First-principles data

Heusler TiCo2Sn (Fm-3m); PBEsol; volume per atom: 13.5 Å³ per atom [measured: volume 14.02 Å³/atom (diffraction)]